Simulation summary

| compound | symmetry | system | lab value | theory | remark | result |
|---|---|---|---|---|---|---|
| A15 iron | - | - | Fe (Im-3m): bulk modulus = 172 GPa (polycrystal, 298 K) | PET-OMat-S (machine-learned potential) | - | bulk modulus 116 GPa |
| In$_{3}$Se$_{2}$S | P3m1, #156 | 3 GPa | - | r2SCAN+D3(BJ) | - | bulk modulus 49 GPa |
| NbMoSi$_{2}$C$_{4}$ | P3m1, #156 | - | - | DFT-HSE06 | - | density of states within about 0.4 eV of the Fermi level 0.299 states/eV per atom |
| BeHg$_{3}$S$_{4}$ | P$\bar{4}$3m, #215 | - | - | TPSS | - | hole mass (harmonic mean over directions) 0.904 m_e |
| RbKCdO$_{2}$ | I4mm, #107 | - | - | revTPSS | - | calculated band gap 1.77 eV |
| Sc$_{2}$CrAuC | Cmmm, #65 | moments aligned ↑↑↓ | - | DFT-PBEsol | - | volume 15.3 Å³/atom |
| Mg3Cd2HgSe6 | P3m1 | at 4 GPa | - | DFT-r2SCAN | - | hole mass (harmonic mean over directions) 0.387 m_e |
| V3N | P6322 | - | - | DFT-r2SCAN | - | density of states within about 0.2 eV of the Fermi level 1.120 states/eV per atom |
| CrMn3Ni2 | Amm2 | +2.4% biaxial strain in the (001) plane, other dimensions held | - | MEAM (force field) | - | energy relative to the unstrained cell 13.87 meV/atom; mean in-plane stress, positive in tension 7.307 GPa |
| FeCo$_{2}$Pd | P4/mmm, #123 | - | - | EAM (force field) | without LO-TO splitting | highest zone-center phonon frequency 268 cm-1 |
| C6H8N10O10 | P-1 | at 6 GPa | C6H8N10O10 (P-1) at ambient pressure: volume = 10.11 Å³/atom (173 K, diffraction) | rVV10 | - | volume 8.4 Å³/atom |
| Al$_{6}$Si$_{5}$ | R$\bar{3}$c, #167 | uniaxially strained by +2% along [0001] | - | DFT-HSE06 | - | mean transverse strain -0.447 % |
| Rh$_{2}$NiCuAl$_{4}$ | Amm2, #38 | 10 GPa | - | DFT-HSE06 | - | density of states within about 0.2 eV of the Fermi level 0.252 states/eV per atom |
| ordered Ge$_{0.5}$Si$_{4.5}$C | P3m1, #156 | - | - | DFT-HSE06 | doubtful: it includes the strain energy of another functional's geometry | formation energy 0.63 eV/atom |
| TiNbMo$_{5}$ | Fmm2, #42 | - | - | rev-vdW-DF2 | - | density of states within about 0.2 eV of the Fermi level 0.798 states/eV per atom |
| Cu$_{6}$AlGaPtO$_{8}$ | F$\bar{4}$3m, #216 | - | - | DFT-r2SCAN | - | density 6.358 g/cm³; mean distance to the nearest neighbour 1.907 Å; lattice constant a 9.424 Å; mean distance from the Cu site to its 5 nearest neighbours 2.137 Å |
| Sc$_{8}$Fe$_{3}$RuPd$_{4}$ | I4/mmm, #139 | uniaxially strained by -0.5% along [001] | - | DFT-r2SCAN | - | density of states within about 0.4 eV of the Fermi level 0.322 states/eV per atom; energy relative to the unstrained cell 0.292 meV/atom; uniaxial stress, positive in tension -0.909 GPa |
| Ta$_{5}$Co$_{4}$Mo | P4/mmm, #123 | - | - | DFT-HSE06 | without LO-TO splitting | highest zone-center phonon frequency 255 cm-1 |
| Sc4Ru3Pd | I41/amd | - | - | DFT-r2SCAN | - | calculated band gap 0.00 eV |
| Pb$_{2}$HgSTe$_{2}$ | I4/mmm, #139 | - | - | revTPSS | doubtful: it includes the strain energy of another functional's geometry | formation energy -0.23 eV/atom |
| ordered Ga$_{2.5}$Al$_{0.5}$N$_{2}$P | R3, #146 | - | - | r2SCANh | - | volume 13.8 Å³/atom |
| CH3N3O2Se | P-1 | +1.6% biaxial strain in the (010) plane, other dimensions held | - | HISS | - | calculated band gap 5.83 eV |
| Ag$_{4}$WO$_{5}$ | I4/m, #87 | -1% biaxial strain parallel to (001) | - | DFT-PBEsol | - | energy relative to the unstrained cell 1.739 meV/atom; mean in-plane stress, positive in tension -1.698 GPa |
| Ba2BiI | R-3m | - | - | DFT-r2SCAN | - | volume 47.4 Å³/atom |
| ordered NbMo$_{0.5}$W$_{0.5}$S$_{4}$ | Pmm2, #25 | - | - | r2SCAN-L | - | density of states within about 0.4 eV of the Fermi level 0.498 states/eV per atom |
| TaTiMoPd | P4mm, #99 | - | - | SCAN | - | density of states within about 0.2 eV of the Fermi level 0.699 states/eV per atom; mean Fermi velocity 3.678 10⁵ m/s |
| Tl$_{2}$PdHg$_{2}$Cl$_{8}$ | C2/m, #12 | - | - | DFT (LDA) | - | calculated band gap 1.46 eV |
| C6H11NO5 | P1 | +0.5% uniaxial strain along [010] | - | r2SCAN+D3(BJ) | - | energy relative to the unstrained cell 0.027 meV/atom; uniaxial stress, positive in tension 0.223 GPa |
| La3NiO | Pm-3m | - | - | DFT-r2SCAN | - | volume 24.3 Å³/atom |
| Zr$_{5}$MnSb$_{3}$ | P6$_{3}$/mcm, #193 | (0001)-layered antiferromagnetic order | - | DFT-r2SCAN | - | volume 21.2 Å³/atom |
| LiLuS$_{2}$ | R$\bar{3}$m, #166 | - | - | PET-OMat-S (machine-learned potential) | - | volume 19.5 Å³/atom |
| VCrNi12In2 | I4/mmm | - | - | DFT-PBEsol | - | net magnetic moment 0.07 μB/atom |